DFT results

ZrMoC2 (R-3m), at 9 GPa / PBEsol / average volume per atom 11 Å3/atom
Hf3ZrO8 (Pmm2), +3% biaxial strain in the (010) plane / PBE / calculated energy band gap 4.5 eV
Cu2SnMoSe6 (R3), on the lattice of Cu2SnMoS6 / PBE / average nearest-neighbour interatomic distance 2.415 Å / d_avg (Se site to first-shell neighbours) 2.400 Å
TiMo₃S₈ (P6̄m2, #187) / GFN1-xTB (tight binding) (remark: doubtful: it relaxed to a cell whose proportions differ from the given one's by over 8%; without LO-TO splitting) / top zone-centre optical mode 403 cm^-1
NiFe (Pm-3m) / optB88-vdW (remark: doubtful: it includes the strain energy of another functional's geometry) / formation energy per atom 0.1 eV atom⁻¹
ordered Zr₀.₅Ti₀.₅O₂ (Pmn2₁, #31), +2.25% [100]/[010] shear strain / rigid-ion Morse (force field) / E_strain 0.706 meV atom⁻¹ / shear component of the stress tensor 0.522 GPa
ordered WS₁.₅Se₀.₅ (P3m1, #156) / PBE+D3(BJ) / formation energy per atom -0.9 eV atom⁻¹
VSi (Cmmm, #65) / r2SCAN / average volume per atom 13 Å3/atom
Co4TiZrSi4 (C2/m) / PBE / average volume per atom 13 Å3/atom
LiV₇O₁₂ (C2/m, #12) / r2SCAN / magnetic moment 0.0 μ_B/atom
ordered Ba₀.₅Ca₀.₅F₂ (P4/mmm, #123), +2% biaxial strain parallel to (001) / PBE / average volume per atom 18 Å3/atom
CuRu2P2I2 (F-43m), +1% uniaxial strain along [111], other dimensions held / PBE (remark: doubtful) / uniaxial stress σ (positive in tension) 1.026 GPa
Cd₂As₃I (C2/c, #15), +3% biaxial strain parallel to (001) / PET-OMat-S (machine-learned potential) / average volume per atom 29 Å3/atom [experimental value: unstrained Cd2As3I (C2/c): volume 26.35 Å³/atom (diffraction)]
RbOH (P2₁/m, #11), -0.8% biaxial strain parallel to (001) / PBE / average volume per atom 18 Å3/atom
InBNSb (Cm, #8) / rVV10 / density 5.782 g/cm^3 / average nearest-neighbour interatomic distance 1.867 Å / lattice parameter along the a axis 17.80 Å / lattice constant b 3.170 Å / lattice constant c 5.562 Å / lattice parameter β (conventional cell) 106.9 deg
TiW2NbC4 (Pmm2), at 15 GPa / LDA / average DOS within approximately ±0.2 eV of the Fermi level 0.633 states/eV per atom